Calculated properties

formula	symmetry	functional	net moment [μB per atom]	measured
tetragonal VAl₂Fe	I4/mmm	r²SCAN	0.92	-
tetragonal Ti₂WCr₃	P4/mmm	r²SCAN	0.59	-
tetragonal MnFe₂Sn	P4/mmm	OFR2	0.30	MnFe2Sn (P63/mmc): saturation moment per atom 1.468 μB (polycrystal, 10 K)
trigonal V₂CoNi₂Si₄	P3m1	HSE	0.27	-